DFT results

cubic Tl₃SO₄F [P-43m] by SevenNet-l3i5 (machine-learned potential) => heat of formation -1.37 eV/atom
tetragonal Al₂Se₅ [I4/m], +1% biaxial strain in the (001) plane by PET-MAD-S 1.6 (machine-learned potential) => E(ε) − E(0) 0.620 meV per atom, mean in-plane stress (negative in compression) 0.383 GPa
rhombohedral Sr₂RuGa [R3m], -1.5% biaxial strain in the (0001) plane by hybrid DFT (HSE06) => DOS within ~0.2 eV of E_F 0.574 states/eV per atom, average band velocity magnitude at E_F 4.975 10⁵ m/s, E(ε) − E(0) 5.452 meV per atom, mean in-plane stress (negative in compression) -1.911 GPa
rhombohedral V₂IrC [R-3m] by DFT (r2SCAN) => product of resistivity and electron mean free path in the ab plane 5.968 10⁻¹⁶ Ω m², c-axis resistivity–mean free path product 19.12 10⁻¹⁶ Ω m²
TiNiGe [Pnma], +2% uniaxial strain along [010] by DFT (r2SCAN) => a 6.189 Å, cell parameter along the b axis 3.799 Å, unit-cell parameter c 7.048 Å, crystallographic density D_x 7.182 g/cc, average nearest-neighbor distance ⟨d_NN⟩ 2.449 Å, d_min(Ge–first shell) 2.365 Å [experiment: TiNiGe (Pnma): a = 6.244, b = 3.747, c = 7.147 Å (powder, experimental cell quoted from ICSD 53862, on the paper's own axes); unstrained TiNiGe (NiTiSi type, Pnma): density = 7.11 g/cm³ (293 K, X-ray density, X-ray diffraction)]
Sr2Ge [Fm-3m] by HLE16 => m_h* (harmonic average over directions) 0.811 m_0
orthorhombic CuAl₅ [Pmmm] by PET-OMAD-S (machine-learned potential) => lowest zone-center optical phonon frequency (negative if imaginary) 98.35 cm-1
orthorhombic Cd₂SnO₄ [Pbam], +1.2% shear strain between [001] and [010] by DFT (PBEsol) => lowest zone-center optical phonon frequency (negative if imaginary) 73.79 cm-1
Sr2OIBr [Ima2] by SevenNet-l3i5+D3(BJ) (machine-learned potential) => isotropic aggregate V_S 1.173 km s⁻¹, Debye temperature Θ_D from the average sound velocity 128.2 K
trigonal Li₃InAg₂At₆ [P31m] by DFT (PBEsol) => m_h* (harmonic average over directions) 1.649 m_0
InAlGaAs2Sb [Cm] by r2SCAN+SOC => heat of formation -0.34 eV/atom
Co4PtAl5 [P4/mmm] by WC => DOS within ~0.2 eV of E_F 0.350 states/eV per atom
orthorhombic ordered PbGe₀.₂₅Sn₀.₇₅ [Amm2] by rev-vdW-DF2 => theoretical electronic band gap 0.00 eV
WPd3 [I4/mmm], -1% uniaxial strain along [110] by PET-OMAD-S (machine-learned potential) => lowest zone-center optical phonon frequency (negative if imaginary) 129.9 cm-1
orthorhombic ordered AlP₀.₆As₀.₄ [Imm2] by hybrid DFT (HSE06) => theoretical electronic band gap 2.13 eV
Ba2Tl2O5 [Ima2] by MACE-MPA-0 (machine-learned potential) => bulk elastic modulus 72 GPa